[GW (G0W0 from PBE)] Al4Se3S (space group P3m1), +1% uniaxial strain along [11-20]: calculated band gap = 1.95 eV
[r²SCAN] MgZnO2 (space group C2/m), at 10 GPa: calculated band gap = 3.28 eV; vs expt.: Mg0.5Zn0.5O (alloy): band gap 4.5 eV (film, metastable solid solution)
[HSE06@PBE] In2N8Si3Zn3 (space group Pm, No. 6): calculated band gap = 2.00 eV
[HSE06@PBE] AgFSeSr (space group P4/nmm, No. 129): calculated band gap = 1.97 eV
[mBJ] OV (space group R-3m, No. 166), +1% uniaxial strain along [0001], other dimensions held: calculated band gap = 2.30 eV
[GGA-PBE] As2Ga4InSb3 (space group R3m, No. 160): calculated band gap = 0.00 eV
[GW (G0W0 from PBE)] GaInN2 (space group P3m1, No. 156): calculated band gap = 0.76 eV; vs expt.: In0.5Ga0.5N (alloy, wurtzite, P63mc): band gap 1.75 eV (film, 295 K, optical absorption)
[AM05] Al2CoCu (space group P4/mmm, No. 123), +1.5% uniaxial strain along [100]: calculated band gap = 0.00 eV
[AM05] Ca3FeN3 (space group P63/m, No. 176): calculated band gap = 0.00 eV
[PBEsol+D3(BJ)] Bi2Te2S (space group R-3m), +2.4% biaxial strain in the (0001) plane: calculated band gap = 0.00 eV; vs expt.: unstrained Bi2Te2S (R-3m): band gap 0.22 eV (polycrystal, from the Seebeck coefficient against temperature)
[HSE03] wurtzite CdS (space group P63mc): calculated band gap = 2.07 eV; vs expt.: band gap 2.42 eV (bulk)
[PBE0] SrTiO3 (space group R3m): calculated band gap = 4.12 eV; vs expt.: SrTiO3 (Pm-3m): band gap 3.2 eV (bulk)
[PW91] NTi, +2% uniaxial strain along [001], other dimensions held: calculated band gap = 0.00 eV; vs expt.: unstrained NTi (rock-salt (B1), Fm-3m): band gap 0 eV (a metal, no gap)
[GGA-PBE] Al2Hf3PtTi3 (space group Amm2, No. 38): calculated band gap = 0.00 eV
[revPBE] Ga2BAl3N6 (space group P31m): calculated band gap = 3.43 eV
[r²SCAN] GeSc2Se2Te2, freestanding sheet: calculated band gap = 0.00 eV
[GGA-PBEsol] HfN7Ti4V2 (space group R3m, No. 160): calculated band gap = 0.00 eV
[optB88-vdW] MoN2Ti (space group P-6, No. 174), +1.5% biaxial strain in the (0001) plane: calculated band gap = 0.00 eV
[rSCAN] S3Sb4Se3 (space group P21/m, No. 11), +1% biaxial strain in the (001) plane: calculated band gap = 0.98 eV; vs expt.: S3Sb4Se3 (alloy, Pnma): band gap 1.33 eV (nanostructure, optical absorption)
[PBE+D3(BJ)] ReS3SeSn (space group P3m1, No. 156), +2.4% uniaxial strain along [0001], other dimensions held: calculated band gap = 0.00 eV
[PBE0@PBE] CdMg2Se6Zn3 (space group P3m1, No. 156): calculated band gap = 2.79 eV
[HSE] LuRbSe2 (space group R-3m, No. 166), +3% uniaxial strain along [0001], other dimensions held (remark: doubtful): calculated band gap = 2.21 eV
[r2SCAN+SOC] B2Mo5Si (T2), +2.4% biaxial strain in the (001) plane: calculated band gap = 0.00 eV; vs expt.: unstrained B2Mo5Si (I4/mcm): band gap 0 eV (a metal, no gap)
[r²SCAN] Y2Sc3InN6 (space group C2/m): calculated band gap = 1.09 eV